Computed values

rhombohedral LAO, at a pressure of 3 GPa by SevenNet-0 (machine-learned potential) → V/N 11.0 Å3/atom; vs expt.: LaAlO3 (R-3c) at ambient pressure: volume 10.85 Å³/atom (diffraction)
hcp lanthanum, uniaxial [11-20] strain of -1.2% by PET-MAD-S 1.6 (machine-learned potential) (remark: doubtful: it relaxed to a cell whose proportions differ from the given one's by over 8%) → V/N 36.6 Å3/atom; vs expt.: unstrained La (Fm-3m): volume 37.30 Å³/atom (diffraction)
SnMo3S8 (space group Imm2) by PBE+D3(BJ) → density ρ 4.953 g cm⁻³, average nearest-neighbor distance ⟨dNN⟩ 2.425 Å, cell parameter a 3.227 Å, lattice constant b 23.79 Å, lattice constant c 5.792 Å, mean distance between the tin site and the 6 closest atoms 2.553 Å
monoclinic scandium gallium aluminum nitride (Sc3Ga2AlN6) (space group Cm) by SevenNet-l3i5+D3(BJ) (machine-learned potential) → bulk elastic modulus 206 GPa
orthorhombic iron nickel boride (Fe3NiB2) (space group Fmm2), shear strain of +2.25% between the [001] and [100] directions by PET-OMat-S (machine-learned potential) → E(ε) − E(0) 1.634 meV/atom, shear stress component 2.639 GPa
orthorhombic Li2PtP2O7 (space group Imma) by rSCAN → calculated min. direct gap 1.359 eV
In2Sb2SeTe5, 2D slab by HSE (remark: doubtful: the step to a band edge, which was taken from another method's bands, may not hold here) → calculated band gap 0.00 eV
Ni2OS (space group P-6m2), at 10 GPa by GGA-PBE → mean density of states in a window of roughly ±0.2 eV centred on EF 0.519 states/eV per atom, mean magnitude of the group velocity on the Fermi surface 2.546 10⁵ m/s
HfNiSi2 (space group Pmma), at 6 GPa by BLYP → calculated band gap 0.00 eV
monoclinic Pb3GeSi2N8 (space group Pm) by LDA → calculated band gap 0.00 eV
tetragonal PZT 50/50 (space group P4mm) by GGA-PBE → V/N 14.3 Å3/atom
rhombohedral gallium(II) sulfide (space group R-3m), biaxial ε∥ = +1.2%, (0001) plane by SevenNet-0+D3(BJ) (machine-learned potential) → E(ε) − E(0) 2.347 meV/atom, average in-plane stress (tensile positive) 1.398 GPa